Simulation summary

compound; symmetry; system; theory; remark; result; measured
Nb5Si3; Fmmm; Ir substituting for Nb (site 1 of 3), 1 in 20; HSE06 hybrid DFT; -; substitution energy E_sub 0.44 eV; -
half-Heusler TiIrAs; -; -; vdW-DF3-opt1; doubtful: it includes the strain energy of another functional's geometry; formation energy from the elements -0.81 eV/atom; -
Ag2Te3S; Cc, #9; (010) surface plane, t_film = 6.0 Å; DFT (PBEsol); -; "mean nearest-neighbour distance 2.582 Å; film thickness measured between the outermost atomic centers 3.993 Å; smallest interatomic separation 2.444 Å"; -
Ca2LaCu; P4mm, #99; Cu_La^{0} center, 32-atom simulation cell, with respect to the elemental phases; DFT (PBEsol); -; formation energy E_f 1.01 eV; -
KLaTi2O6; P4/mmm, #123; Cl_O center (site 3 of 3), substituted fraction x = 1/24; r2SCAN meta-GGA; -; "theoretical widest band gap in the vicinity of the Fermi level 2.401 eV; theoretical energy separation between the highest filled and lowest empty states 0.000 eV"; -
La2Pt6Zn; -; (0001) slab, around 12 Å in thickness, indices relative to the ordered structure's axes, outermost Pt exchanged for Pd; DFT (PBEsol); -; WF 4.72 eV; -
Sn6SiO8; F-43m, #216; Ge_Sn center, dopant: Ge, 4.17%; HSE06 hybrid DFT; -; average nearest-neighbor distance at the 2-coordinate dopant site 1.863 Å; -
Sc3Mn2IrSnGe2; Amm2, #38; -; DFT (PBEsol); -; formation energy from the elements -0.61 eV/atom; -
HfTa3V8; P3m1; -; HSE06 hybrid DFT; -; near-Fermi-level density of states (DOS, window half-width ≈ 0.4 eV) 0.964 states/eV per atom; -
Sn5Te7; P-3m1, #164; Bi_Sn center (site 2 of 3), substituted fraction x = 1/15; HSE06 hybrid DFT; doubtful: it includes the strain energy of another functional's geometry; substitution energy E_sub -0.02 eV; -
Ga3AlP3As; Pmm2, #25; (010) surface plane, t_film = 9.7 Å; DFT-LDA; -; ionisation energy 5.46 eV; -
Sn2Ge3S2Se3; Cm, #8; (010) surface plane, t_film = 7.9 Å; HSEsol; -; theoretical smallest valence-to-conduction band gap at the same k-point 1.299 eV; -
Sc2VAsO8; I-4m2, #119; -; DFT-LDA; -; optical transition energy (median) 6.814 eV; -
IrCoZn6; Pmm2, #25; -; HSE06 hybrid DFT; -; volume 13.4 Å3/atom; -
In2Ga2P3As; Pm, #6; Pb_In center (site 1 of 4), substituted fraction x = 1/8; r2SCAN meta-GGA; -; substitution energy E_sub 1.71 eV; -
lead hafnate (PbHfO3); R-3c, #167; -; HSE06 hybrid DFT; -; volume 13.8 Å3/atom; PbHfO3 (Pbam): volume = 13.97 Å³/atom (diffraction)
InAl4As2Sb3; Cm, #8; -; DFT (PBEsol); -; formation energy from the elements -0.20 eV/atom; -
ZrV3Mo2N6; P3m1, #156; Cr_Mo center (site 1 of 2), dopant: Cr, 25%; HSEsol; -; near-Fermi-level density of states (DOS, window half-width ≈ 0.4 eV) 0.354 states/eV per atom; -
Ga3PAsSb; P21, #4; Sn_Sb center, substituted fraction x = 1/8; r2SCAN meta-GGA; -; "length of lattice vector a 4.006 Å; b lattice parameter 6.702 Å; c-axis length 10.78 Å; average nearest-neighbor distance at the 4-coordinate dopant site 2.592 Å; change in average atomic volume -0.076 %"; -
hexagonal zirconium monoxide; -; Zn_Zr center (6-fold site), substituted fraction x = 1/18; HSEsol; -; near-Fermi-level density of states (DOS, window half-width ≈ 0.4 eV) 0.181 states/eV per atom; -
VMnCo4Ga2; R-3m, #166; Co_V^{0} center, 32-atom simulation cell; r2SCAN meta-GGA; doubtful; "mean outward relaxation of the nearest neighbours around the defect -0.009 Å; displacement d_max of the most displaced host atom 0.011 Å"; -
Mg3Ga2Al; Ibam; (010) surface, 21.3 Å film; r²SCAN+SOC; doubtful; near-Fermi-level density of states (DOS, window half-width ≈ 0.2 eV) 0.295 states/eV per atom; -
PtSe2Br2; C2/m, #12; -; r²SCAN+rVV10; doubtful; average electron effective mass 1.21 m_e; -
YbRh2Si2; I4/mmm; neutral Rh vacancy, 25-atom cell, from the pure elements; OFR2; doubtful: it includes the strain energy of another functional's geometry; formation energy E_f 3.14 eV; -